Calculated properties

crystal	symmetry	case	theory	remark	volume per atom [A^3/atom]	experiment
In3GaP4	Amm2	-	GGA-PBEsol	-	24.0	-
Si1 Sn1	P6₃/mmc, #194	-	LAK	-	23.3	-
Au2BrCl	I41md	-	r2SCAN+D3(BJ)-ATM	-	26.5	-
intermetallic NiSn	Pnma, #62	-	DFT-LDA	-	15.8	NiSn (P63/mmc): volume = 18.18 Å³/atom (diffraction)
intermetallic W₃MoFe₈	P3m1, #156	-1% biaxial strain in the (10-10) plane	SevenNet-0 (machine-learned potential)	-	12.1	-
TeSnO4	Cmmm	-	PET-OMAD-S (machine-learned potential)	-	13.5	-
spinel CdY2Se4	Fd-3m	-	PET-OMat-S (machine-learned potential)	-	29.4	-
potassium lanthanum hafnium oxide (KLaHf₂O₆)	Fm3̄m, #225	at 12 GPa	MACE-MPA-0 (machine-learned potential)	-	13.2	-
chromium molybdenum nitride (CrMoN₂)	P3̄m1, #164	P-3m1 order with 25% unlike pairs	SevenNet-l3i5 (machine-learned potential)	doubtful: the cells may differ in a second way, such as a distortion that only some of them made, so their differences needn't come from the stated change	9.5	-
manganese zirconium titanium oxide (Mn₂ZrTiO₆)	R3, #146	-	rigid-ion Morse (force field)	-	11.9	-
WMo2ReS8	P3m1	-	PBE+D3(BJ)	-	17.2	-
lithium copper bismuth sulfide (LiCuBi₂S₆)	R3, #146	+2.4% biaxial strain in the (0001) plane	MACE-MPA-0 (machine-learned potential)	-	22.1	-